First-principles data

* ordered Hf0.5Zr0.5TaSn (space group Fmm2): DFT-r2SCAN average volume per atom 21.0 Å³ per atom
* Ti2Nb5Mo (space group I4/mmm): DFT-r2SCAN average volume per atom 17.4 Å³ per atom
* Ti8Nb (space group I4/mmm): DFT-r2SCAN average volume per atom 17.4 Å³ per atom
* In2Mg2Sr2Ba (space group R-3m): DFT-r2SCAN average volume per atom 36.2 Å³ per atom
* ordered AlP0.5As0.5 (space group Pca21): DFT-r2SCAN average volume per atom 20.0 Å³ per atom
* ZrMo3Hf2Ta2C4N4 (space group C2/m): PET-MAD-S 1.6 (machine-learned potential) average volume per atom 11.1 Å³ per atom
* Sn6Ru4Sc (space group I-42m): DFT-PBEsol average volume per atom 20.4 Å³ per atom
* CdHg4STe4 (space group Imm2): DFT-PBEsol average volume per atom 32.4 Å³ per atom
* Nb3W2Mo2 (space group Fmmm): DFT-HSE06 average volume per atom 16.4 Å³ per atom
* CuK2Rb3As2 (space group R-3m): DFT-HSE06 average volume per atom 33.4 Å³ per atom
* NiZrB4 (space group Cmmm): PET-OMat-S (machine-learned potential) average volume per atom 8.9 Å³ per atom
* ZnBeS2 (space group Pna21): r²SCAN+D3(BJ) average volume per atom 16.6 Å³ per atom
* Cu2Pd5NiPt4 (space group I4/mmm): DFT-PBEsol average volume per atom 13.9 Å³ per atom
* Ti2TaSiGe5 (space group C2): DFT-r2SCAN average volume per atom 15.5 Å³ per atom
* stishovite (SiO2): DFT (LDA) average volume per atom 7.7 Å³ per atom; vs expt.: volume 7.77 Å³/atom (300 K, diffraction)
* Li3PSe4 (space group Pmn21): DFT-r2SCAN average volume per atom 23.2 Å³ per atom
* ordered Cd0.75Hg0.25Se0.25S0.75 (space group Amm2): Stillinger-Weber (force field) average volume per atom 25.6 Å³ per atom
* Al2Ag2Co (space group R3m): MACE-MPA-0 (machine-learned potential) average volume per atom 15.3 Å³ per atom
* Pd2YSi (space group P63/mmc): DFT-r2SCAN average volume per atom 18.0 Å³ per atom
* ordered Hf0.5Zr0.5Ir2Zn (space group I-4m2): DFT-r2SCAN average volume per atom 15.6 Å³ per atom
* InCu3 (space group P63/mmc): PET-OMat-S (machine-learned potential) average volume per atom 14.2 Å³ per atom
* ordered Zr0.5Ti1.5Ni2InSb (space group C2): DFT-PBEsol average volume per atom 17.3 Å³ per atom
* MoTi3Ge8 (space group Pm): DFT-PBEsol average volume per atom 16.2 Å³ per atom
* In7Mg2 (space group P-31m): PET-OMat-S (machine-learned potential) average volume per atom 26.0 Å³ per atom